Computed values

r2SCAN+rVV10 predicts that GdPSe2S2 (No. 2) has a volume of 25.2 Å3/atom.
r2SCAN+rVV10 predicts that RhAuBi4 (P4/mmm) has a DOS(EF) of 0.33 per eV per atom.
r2SCAN+rVV10 gives platinum ditelluride (No. 186) an elastic stiffness C11 of 131 GPa, an elastic stiffness C12 of 56.1 GPa, an elastic stiffness C13 of 22.7 GPa, an elastic stiffness C33 of 40.1 GPa and an elastic stiffness C44 of 13.1 GPa.
r2SCAN+U predicts that NaNi4(PO4)3 (No. 58) has a volume of 11.6 Å3/atom.
r2SCAN+rVV10 predicts that BaAuAs (No. 194) has a real part ε1 of the complex permittivity for 633 nm light of 15 and an imaginary permittivity ε″ at 633 nm of 11.
DFT (r2SCAN) predicts that Ba2Gd2O5 (No. 99) has a maximum integrated spin magnetization within an atomic sphere of 6.80 Bohr magnetons.
r2SCAN+U+rVV10 predicts that Fe2AsI8 (No. 8) has an energy above hull (E_hull) of 86 meV/atom, a crystallographic density Dx of 4.74 g/cm³ and a heat of formation with spin-orbit effects included of -0.211 eV/atom.
DFT (r2SCAN) predicts that Na3Ba2B6O12F (No. 176) has a mean Bader charge on sodium atoms of 0.89 e, a mean Bader charge on barium atoms of 1.68 e, a mean Bader charge on boron atoms of 2.40 e, a mean Bader charge on oxygen atoms of -1.63 e and a mean Bader charge on fluorine atoms of -0.87 e.
r2SCAN+rVV10 gives C9H8N2O7S (No. 2) an effective mass of holes in the b direction of 4.0 m_0 and a hole effective mass at 9° from the c axis of 24 m_0.
DFT (r2SCAN) gives PdIrTe3 (No. 36) a DOS(EF) of 0.65 per eV per atom.
DFT (r2SCAN) gives Rb5Hf2F13 (No. 12) a main component Vzz of the EFG tensor at Hf of 13.3 ×10²¹ V/m², an asymmetry parameter of the electric field gradient at Hf of 0.85, a magnitude of the Hf quadrupole coupling constant of 1085 MHz and a highest ν_NQR(Hf) of 215 MHz.
hybrid DFT (HSE06) gives C14H26MgO20S2 (No. 2) a calculated direct gap Eg^dir of 4.01 eV and a bandgap calculated with spin–orbit coupling (SOC) of 4.01 eV.
DFT (r2SCAN) gives Sr2FeH6 (No. 225) a bandgap (r2SCAN, SOC not included) of 1.86 eV.
DFT (r2SCAN) predicts that Mg8Pd2Bi (C2/m) has a total DOS at the Fermi energy calculated with SOC of 0.37 per eV per atom.
r2SCAN+rVV10 shifted to the HSE06 gap gives C30H24CoN4O8 (No. 2) a direct-transition absorption onset at α = 1 × 10⁴ cm⁻¹ of 3.31 eV, a calculated onset energy in excess of the band gap Eg of 0.02 eV, a direct-transition absorption onset at α = 10 × 10⁴ cm⁻¹ of 3.33 eV, an absorption coefficient at 589 nm from direct transitions of 0.00 per μm and a photovoltaic efficiency limit of a 0.5 μm film from direct optical transitions of 1.6 %.
DFT (r2SCAN) gives Y2TiIr2 (No. 15) a calculated band gap of 0.00 eV.
DFT (r2SCAN) gives Ba2Pd4ZnGa3 (P-4m2) a ρλ product along the least favorable axis of 27.2 ×10⁻¹⁶ Ω m².
r2SCAN+rVV10 predicts that C12H20N14Ni (P-1) has a volume of 8.3 Å3/atom. Experimentally, it has a volume of 8.87 Å³/atom (173 K, diffraction).
r2SCAN+rVV10 gives Y2PdSb2 (No. 186) a ρλ product along the least favorable axis of 325 ×10⁻¹⁶ Ω m².
DFT (r2SCAN) predicts that YCo3H2 (No. 166) has a DOS(EF) of 0.27 per eV per atom.
r2SCAN+rVV10 gives Bi2Cu2ScO4S2 (No. 139) a 3d orbital population per Sc atom (occupied states) of 1.1, a normalized first moment of the occupied Sc 3d projected density of states about EF of -3.87 eV, a 2p orbital population per O atom (occupied states) of 5.0, a normalized first moment of the occupied O 2p projected density of states about EF of -3.59 eV, a 3p orbital population per S atom (occupied states) of 4.9 and a normalized first moment of the occupied S 3p projected density of states about EF of -3.58 eV.
r2SCAN+rVV10 predicts that K2CaPbCl6 (No. 14) has a volume of 29.2 Å3/atom.
DFT (r2SCAN) predicts that PdAl2 (Fm-3m) has an interband ε2 at 0.5 eV of 36, an interband ε2 at 0.75 eV of 24, an interband ε2 at 1 eV of 15, an interband ε2 at 1.25 eV of 6.6, an interband ε2 at 1.5 eV of 3.9 and an interband ε2 at 2 eV of 2.0.
hybrid DFT (HSE06) predicts that Nb2Se3 (No. 12) has a calculated band gap of 0.00 eV. When Nb2Se3 (P21/m) is measured, the band gap is 0 eV (a metal, no gap).